DFT results

Compound	Space group	Theory	Calculated bandgap [eV]	lab value
B20 RuGe	P213, #198	DFT (r2SCAN)	0.19	band gap 0.15 eV (B20 cubic, ceramic, electrical resistivity)
hexagonal Au2Ga	P63/mmc, #194	SCAN	0.00	-